{"compound": "RuAg4", "space_group": "R-3m", "method": "PBEsol+SOC", "density of states within about 0.2 eV of the Fermi level [states/eV per atom]": 0.700, "largest spin moment on one atom [μB]": 0.762, "largest orbital moment on one atom, in size [μB]": 0.003}
{"compound": "Ag3Te2", "space_group": "P-3m1", "method": "hybrid DFT (HSE06)", "volume [Å³/atom]": 24.8}
{"compound": "Hf2Co", "space_group": "P-3m1", "method": "MS1", "density of states within about 0.2 eV of the Fermi level [states/eV per atom]": 0.948}
{"compound": "Sr2OsGa", "space_group": "R3m", "method": "DFT (r2SCAN)", "formation energy [eV/atom]": -0.09}
{"compound": "RbLi2ScAs2", "space_group": "P-3m1", "method": "DFT (LDA)", "remark": "without LO-TO splitting", "highest zone-center phonon [cm-1]": 480}
{"compound": "TiNbZn2", "space_group": "P4/mmm", "method": "HSE12", "bulk modulus [GPa]": 137}
{"compound": "Nb7Au", "space_group": "P4/mmm", "method": "hybrid DFT (HSE06)", "remark": "without LO-TO splitting", "highest zone-center phonon [cm-1]": 248}
{"compound": "HfPt2Ni", "space_group": "P4/mmm", "method": "DFT (PBEsol)", "formation energy [eV/atom]": -0.94}
{"compound": "SnSiS2Se2", "space_group": "C2", "method": "DFT (PBEsol)", "lowest optical phonon at the zone centre (negative if imaginary) [cm⁻¹]": 49.28, "mean electronic relative permittivity": 6.770, "mean lattice thermal conductivity at 300 K [W/(m K)]": 2.151, "mean lattice thermal conductivity at 300 K with a single isotope of each element [W/(m K)]": 2.187, "long-wavelength refractive index (mean over directions)": 2.602}
{"compound": "InCu2Sb", "space_group": "Pmmm", "method": "DFT (r2SCAN)", "volume [Å³/atom]": 19.4}
{"compound": "BeGePAs", "space_group": "I212121", "method": "DFT (r2SCAN)", "electron effective mass [m_e]": 0.33}
{"compound": "NaBSiS4", "space_group": "I-4", "method": "DFT (PBEsol)", "remark": "doubtful", "electron effective mass [m_e]": 0.71}
{"compound": "GaAlNSb", "space_group": "P-4m2", "method": "vdW-DF3-opt1", "volume [Å³/atom]": 18.6}
{"compound": "TiTaNb2", "space_group": "F-43m", "method": "PET-OMat-S (machine-learned potential)", "formation energy [eV/atom]": 0.04}
{"compound": "2H-SnS2", "space_group": "P-3m1", "system": "shear strain of +2.25% between the [1-100] and [0001] directions", "measured": "SnS2 (P-3m1): thermal conductivity = 3.45 W/(m K) (nanostructure, 16 nm, in the basal plane, 295 K, microfabricated thermoelectric measurement platform)", "method": "r²SCAN+D3(BJ)", "remark": "doubtful: two programs disagree under rev-vdW-DF2", "lattice thermal conductivity along the c axis at 300 K [W/(m K)]": 2.127}
{"compound": "HfAuIn", "space_group": "F-43m", "method": "PET-MAD-S 1.6 (machine-learned potential)", "volume [Å³/atom]": 22.1}
{"compound": "RhPd2Sn", "space_group": "P4/mmm", "system": "at the lattice parameters of RhNi2Sn", "method": "DFT (r2SCAN)", "remark": "without LO-TO splitting", "highest zone-center phonon [cm-1]": 294}
{"compound": "CaAuZn2Si", "space_group": "I4mm", "method": "DFT (r2SCAN)", "remark": "without LO-TO splitting", "highest zone-center phonon [cm-1]": 336}
{"compound": "CsK2AsO4", "space_group": "I-42m", "method": "DFT (PBEsol)", "remark": "without LO-TO splitting", "highest zone-center phonon [cm-1]": 763}
{"compound": "ordered Mg0.8Zn0.2Se", "space_group": "R3m", "system": "uniaxial [1-100] strain of +3%", "method": "hybrid DFT (HSE06)", "lattice constant a [Å]": 4.253, "lattice constant c [Å]": 50.86, "density [g/cm³]": 3.562, "mean distance to the nearest neighbour [Å]": 2.548, "shortest distance from Mg to its first shell of neighbours [Å]": 2.567, "longest distance from Mg to its first shell of neighbours [Å]": 2.587}
{"compound": "dolomite-type BaB2TiO6", "method": "DFT (r2SCAN)", "remark": "doubtful", "mean lattice thermal conductivity at 300 K [W/(m K)]": 2.713, "lattice thermal conductivity across the c axis at 300 K [W/(m K)]": 3.593, "lattice thermal conductivity along the c axis at 300 K [W/(m K)]": 0.954, "mean lattice thermal conductivity at 300 K with a single isotope of each element [W/(m K)]": 2.733}
{"compound": "CsScS2", "space_group": "P63/mmc", "system": "P = 3 GPa", "method": "DFT (PBEsol)", "remark": "without LO-TO splitting", "highest zone-center phonon [cm-1]": 375}
{"compound": "TaN2F4", "space_group": "P-1", "system": "uniaxial [001] strain of +1.5%", "method": "rVV10", "longest distance from N to its first shell of neighbours [Å]": 1.104, "mean transverse strain [%]": -0.173}
{"compound": "KBeP", "space_group": "P-6m2", "method": "hybrid DFT (HSE06)", "formation energy [eV/atom]": -0.49}
{"compound": "Al4SiC4", "space_group": "P63mc", "system": "+0.75% uniaxial strain along [11-20]", "method": "PET-OMat-S (machine-learned potential)", "energy relative to the unstrained cell [meV/atom]": 0.576, "uniaxial stress, positive in tension [GPa]": 2.174}
{"compound": "Sn5GeSi3C", "space_group": "Cm", "system": "biaxially strained by -4.5% in the (001) plane", "method": "HSE12", "density of states within about 0.2 eV of the Fermi level [states/eV per atom]": 0.035, "energy relative to the unstrained cell [meV/atom]": 44.87, "mean in-plane stress, positive in tension [GPa]": -6.748}
{"compound": "GeSi2C3", "space_group": "P3m1", "method": "DFT (PBEsol)", "computed band gap [eV]": 1.45}
{"compound": "MoNb2N3", "space_group": "Cm", "method": "revTPSS", "remark": "doubtful: it includes the strain energy of another functional's geometry", "formation energy [eV/atom]": -0.96}
{"compound": "Al2NP", "space_group": "R3m", "method": "PET-OMat-S (machine-learned potential)", "formation energy [eV/atom]": -0.71}
{"compound": "MnRh4", "space_group": "I4/m", "method": "DFT (r2SCAN)", "remark": "not the ground state", "formation energy [eV/atom]": -0.16}
{"compound": "Hf2ZrVN4", "space_group": "P4mm", "method": "HISS", "remark": "not the ground state", "density of states within about 0.2 eV of the Fermi level [states/eV per atom]": 0.187, "spin polarisation near the Fermi level [%]": 6.16}
{"compound": "Mo2CuAl", "space_group": "I4/mmm", "system": "at the lattice parameters of V2CuAl", "method": "DFT (PBEsol)", "density of states within about 0.2 eV of the Fermi level [states/eV per atom]": 0.485, "mean Fermi velocity [10⁵ m/s]": 5.652, "Drude plasma energy (mean over directions) [eV]": 6.436, "Drude plasma energy (in the basal plane) [eV]": 7.132, "Drude plasma energy (along c) [eV]": 4.747, "resistivity times mean free path, ρλ (mean over directions) [10⁻¹⁶ Ω m²]": 8.179}